crystal, space group, case, experimental value, functional, result
GaTe, -, 2D slab, -, PBE+D3(BJ), theoretical electronic band gap 1.44 eV
rocksalt NbC, "Fm-3m, no. 225", -, "shear modulus 200 GPa (cubic, 293 K), Young's modulus 429 GPa (polycrystal, 300 K, nanoindentation), C11 620 GPa (rock salt, single crystal), C12 200 GPa (rock salt, single crystal)", GGA-PBEsol, D(E) averaged from about 0.2 eV below to about 0.2 eV above EF 0.360 states/eV per atom; ⟨vF⟩ 8.202 10⁵ m/s; polycrystalline shear modulus in the Voigt-Reuss-Hill approximation 222.4 GPa; isotropic Young's modulus in the Voigt–Reuss–Hill (VRH) scheme 542.3 GPa; second-order elastic constant C11 721.8 GPa; second-order elastic constant C12 121.9 GPa